Simulation summary

* Zn₃Mg₃N₄ (space group P2/m): DFT-PBEsol hole conductivity effective mass (directional harmonic mean) 0.368 m_0
* InBPAs (space group R3m): DFT-PBE enthalpy of formation 0.13 eV atom⁻¹
* GaAl₂N₃ (space group Cm): GLLB-SC calculated smallest direct gap 5.004 eV [observed: GaAl2N3 (alloy, P63mc): band gap 4.87 eV (film, optical transmittance and reflectance)]
* Be₃MgO₄ (space group I-42m): MACE-MPA-0 (machine-learned potential) volume 8.2 Å³ per atom